LaAuO₂ (lanthanum gold oxide) (R3̄m) by DD-r2SCANH => calculated band gap 4.39 eV
GaSeI (P2₁/m) by PBEsol+D3(BJ) (remark: doubtful: it relaxed to a cell whose proportions differ from the given one's by over 8%) => mh* (harmonic average over directions) 0.405 m0, polycrystalline shear modulus in the Voigt-Reuss-Hill approximation 13.48 GPa, Young's modulus E in the Hill approximation 33.59 GPa, Hill-averaged Poisson ratio 0.246
CdSnF₆ (cadmium tin fluoride) (Fm3̄m), with the lattice vectors of CaSnF₆ by HSE => calculated minimum direct band gap 5.906 eV
HfCuZn intermetallic (Immm) by BLYP => mean density of states in a window of roughly ±0.2 eV centred on EF 0.765 states/eV per atom
Hf2Mn3Ir (R-3m), -2% biaxial strain in the (11-20) plane by r²SCAN (remark: not the ground state; without LO-TO splitting) => highest optical phonon frequency at Γ 377 1/cm
SnPdSeS₂ (C2/m) by optB88-vdW => mean atomic volume 25.3 Å³ per atom
Na₈Se₃O (Pm3̄m) by DFT-LDA => elastic Debye temperature θD 290.3 K
ordered In₀.₂Ga₀.₈P₀.₄As₀.₆ (R3m), -2.4% (0001) biaxial strain by GGA-PBEsol => strain energy per atom 13.61 meV/atom, half-trace of the in-plane stress tensor (compression negative) -4.158 GPa
In₂MgGeN₄ (Pm) by r2SCAN0 => calculated minimum direct band gap 2.317 eV
ordered BiPTe₂I₀.₅Br₁.₅ (Cm) by PET-OMat-S+D3(BJ) (machine-learned potential) => polycrystalline shear modulus in the Voigt-Reuss-Hill approximation 10.00 GPa, Young's modulus E in the Hill approximation 25.80 GPa, highest Γ-point phonon frequency of the simulation cell 283.7 1/cm, enthalpy of mixing ΔH_mix from the Pm end members BiPTe₂I₂ and BiPTe₂Br₂ 1.896 meV/atom, Hill-averaged Poisson ratio 0.290
W₂NiAl₃ intermetallic (R3̄m) by AM05 => mean atomic volume 13.5 Å³ per atom
SrAl₂O₄ (strontium aluminum oxide) (Pnma) by r2SCAN+D3(BJ) => mean atomic volume 10.0 Å³ per atom [lab value: SrAl2O4 (P21): volume 13.71 Å³/atom (diffraction)]
TiNb₃CN₃ (P4mm) by r2SCAN+SOC (remark: doubtful: it includes the strain energy of another functional's geometry) => ΔEf -1.20 eV per atom
SrZn₄ intermetallic (I4/mmm) by r2SCAN+rVV10 => mean density of states in a window of roughly ±0.2 eV centred on EF 0.335 states/eV per atom
antimonselite (Sb₂Se₃), -1% (010) biaxial strain by HSE06+D3 => calculated minimum direct band gap 1.408 eV, half-trace of the in-plane stress tensor (compression negative) -0.392 GPa [lab value: unstrained Sb2Se3 (orthorhombic, Pnma): smallest direct gap 1.17 eV (298 K)]
Sn5Si7 (Cm) by PET-OMAD-S (machine-learned potential) => polycrystalline shear modulus in the Voigt-Reuss-Hill approximation 20.86 GPa, Young's modulus E in the Hill approximation 54.99 GPa, Hill-averaged Poisson ratio 0.318, Vickers hardness (empirical model) 3.150 GPa, vL (polycrystal) 4.411 km s⁻¹, vt (polycrystal) 2.279 km s⁻¹
B1 HfN, +2% (111) biaxial strain by GGA-PBEsol => mean atomic volume 11.7 Å³ per atom [lab value: unstrained HfN (Fm-3m): volume 11.53 Å³/atom (diffraction)]
MoPt₃Al₂ intermetallic (P4/mmm), with the lattice vectors of MoRu₃Al₂ by r²SCAN => net spin moment 0.10 μB/atom
monoclinic Y₂O₃ (C2/m), [100], [010] shear strain component = +2.25% by r²SCAN (remark: without LO-TO splitting) => highest optical phonon frequency at Γ 612 1/cm [lab value: unstrained Y2O3 (Ia-3): highest zone-centre phonon 592 cm⁻¹ (powder, Raman)]
TiZrCrMo₃ intermetallic (R3m) by MS-PBEl => mean atomic volume 16.7 Å³ per atom
Ti₃NiPd₂Ge₃ (titanium nickel palladium germanide) (Amm2), [100] axis strained uniaxially by +4.5% by r²SCAN => mean density of states in a window of roughly ±0.2 eV centred on EF 0.587 states/eV per atom, strain energy per atom 13.84 meV/atom, σ_uniaxial (tensile > 0) 6.757 GPa
ZnIn₂GeN₄ (I4̄) by r2SCAN+D3(BJ)-ATM => ΔEf -0.22 eV per atom
ZrTiAu intermetallic (Imma), with the lattice vectors of ZrTiIr by GGA-PBEsol => calculated band gap 0.00 eV
AgInTe₂ (silver indium telluride) (I4̄2d), 2 GPa by HSE => mean atomic volume 32.7 Å³ per atom [lab value: AgInTe2 (I-42d) at ambient pressure: volume 33.02 Å³/atom (diffraction)]
PrGaSe₂ (praseodymium gallium selenide) (Pm) by MACE-MPA-0 (machine-learned potential) => mean atomic volume 24.7 Å³ per atom
delafossite AlAgO₂ (R3̄m), -0.8% (0001) biaxial strain by r²SCAN => strain perpendicular to the (0001) plane 0.211 %
Pt₅GaP (platinum gallium phosphide) (P4/mmm) by HSE => mean atomic volume 15.0 Å³ per atom
SrNiGe₂ (strontium nickel germanide) (R3̄m) by r²SCAN => lattice constant a 4.030 Å, length of lattice vector c 17.25 Å, density 5.989 g/cm³, mean nearest-neighbour (NN) spacing 2.621 Å
Sr2Zn2O2SeTe (P3m1) by r2SCAN+D4 => calculated minimum direct band gap 1.487 eV
NbTi3Sb2P2 (P3m1), +1.5% uniaxial strain along [0001] by r²SCAN => calculated band gap 0.00 eV
Pb₃Zn₂Se₅ (lead zinc selenide) (R3m), -1% (0001) biaxial strain by r2SCAN+rVV10 (remark: without LO-TO splitting) => highest optical phonon frequency at Γ 241 1/cm
BaLa₂Pt₃Sn₃ intermetallic (R32) by r²SCAN => density 9.447 g/cm³, mean nearest-neighbour (NN) spacing 2.926 Å, lattice constant a 8.104 Å, length of lattice vector c 12.58 Å, mean interatomic distance between barium and its 12 nearest neighbouring atoms 3.426 Å, mean interatomic distance between lanthanum and its 12 nearest neighbouring atoms 3.416 Å